Calculated properties

1. tetragonal CdPbS2 (space group P4/mmm, #123), at 4 GPa: PET-MAD-S 1.6 (machine-learned potential) (remark: without LO-TO splitting) maximum zone-center phonon frequency (no LO-TO splitting) 187 cm-1
2. tetragonal AuBiZr2O6 (space group P4/mmm, #123), at 6 GPa: PBE0 theoretical minimum vertical band gap 2.167 eV
3. rhombohedral Li2Ni3F8 (space group R-3m, #166): rev-vdW-DF2 magnetic moment per atom 0.5 μB per atom
4. hexagonal KLi2CuS2 (space group P-6m2, #187): PET-OMat-S (machine-learned potential) (remark: without LO-TO splitting) maximum zone-center phonon frequency (no LO-TO splitting) 372 cm-1
5. monoclinic SnSiO4 (space group C2/m, #12), +2% biaxial strain in the (100) plane, other dimensions held: PBEsol (remark: doubtful) mh* (harmonic average over directions) 3.384 mₑ
6. monoclinic PbCd5S2Se4 (space group Cm, #8), +1.5% uniaxial strain along [010]: PBE0 theoretical minimum vertical band gap 2.859 eV
7. BaSrF2Cl2 (space group Imma), +1% uniaxial strain along [010]: PBE+D3(BJ) mh* (harmonic average over directions) 1.480 mₑ, ΔE vs. the undeformed cell 0.370 meV per atom, uniaxial stress (+ tensile, − compressive) 0.539 GPa
8. 3C-silicon carbide, -3% uniaxial strain along [110]: PBE ΔE vs. the undeformed cell 14.21 meV per atom, uniaxial stress (+ tensile, − compressive) -14.70 GPa
9. MoSi2-type OsAl2, -1.6% biaxial strain in the (001) plane: PET-OMAD-S (machine-learned potential) (remark: without LO-TO splitting) maximum zone-center phonon frequency (no LO-TO splitting) 447 cm-1
10. rhombohedral LaGaSc2O6 (space group R3, #146), on the lattice of LaGaAl2O6: PBE elastic stiffness constant C33 315.7 GPa, elastic stiffness constant C44 84.57 GPa, Poisson's ratio (Hill) 0.356, vL (polycrystal) 7.855 km/s, S-wave velocity of the polycrystalline material 3.718 km/s, elastic Debye temperature θD 564.7 K
11. trigonal Mo4SeTe7 (space group P3m1, #156): LDA (remark: doubtful: it includes the strain energy of another functional's geometry) E_f -0.3 eV per atom
12. monoclinic HfSi2CGe2 (space group Cm, #8): r2SCAN calculated density 6.095 g/cm^3, mean nearest-neighbor separation 2.102 Å, unit cell dimension a 13.20 Å, b-axis length 3.094 Å, lattice constant c 5.799 Å, angle β between the conventional lattice vectors a and c 115.6 deg
13. trigonal Ta2HfNbCo6Ga2 (space group P3m1, #156): r2SCAN density of states N(E) averaged over approximately EF ± 0.4 eV 1.139 states/eV per atom
14. orthorhombic BaSnZr2O6 (space group Pmm2, #25), -0.5% biaxial strain in the (001) plane: r2SCAN unit cell dimension a 4.150 Å, b-axis length 8.314 Å, lattice constant c 4.260 Å, calculated density 6.037 g/cm^3, mean nearest-neighbor separation 2.148 Å, distance from oxygen to the closest atom in its first coordination shell 1.981 Å
15. trigonal Mg4Se3Te (space group P3m1, #156): PBEsol ε(0) 8
16. tetragonal Cd2SSe (space group P-4m2, #115), -3.6% biaxial strain in the (001) plane: PET-OMAD-S (machine-learned potential) ΔE vs. the undeformed cell 10.04 meV per atom, mean in-plane stress (negative in compression) -1.760 GPa
17. ZrPtS4 (space group P2/m): PET-MAD-S 1.6+D3(BJ) (machine-learned potential) Hill shear modulus 24.51 GPa, Young's modulus (Voigt–Reuss–Hill average) 60.54 GPa, Poisson's ratio (Hill) 0.235
18. Na9Ga4 (space group Cmcm): PET-OMat-S (machine-learned potential) atomic volume 27 Å^3/atom
19. zinc-blende BP (space group F-43m), +1.5% biaxial strain in the (001) plane: r2SCAN+D3(BJ)-ATM atomic volume 12 Å^3/atom [experimental value: unstrained BP (F-43m): volume 11.68 Å³/atom (diffraction)]
20. hexagonal TaCrN2 (space group P-6, #174): PBE magnetic moment per atom 0.3 μB per atom
21. orthorhombic Co4Pd3Ni (space group Amm2, #38), -2% biaxial strain in the (001) plane: PET-OMat-S (machine-learned potential) ΔE vs. the undeformed cell 9.515 meV per atom, mean in-plane stress (negative in compression) -5.987 GPa
22. cubic CaCu3Mn4O12 (space group Im-3, #204): PBE+U atomic volume 10 Å^3/atom [experimental value: volume 9.49 Å³/atom (diffraction)]
23. monoclinic HfTi3O8 (space group P2, #3), -2% uniaxial strain along [001]: LDA theoretical minimum vertical band gap 2.765 eV
24. TaNbSe3 (space group P21/m), at 6 GPa: LDA density of states N(E) averaged over approximately EF ± 0.2 eV 0.397 states/eV per atom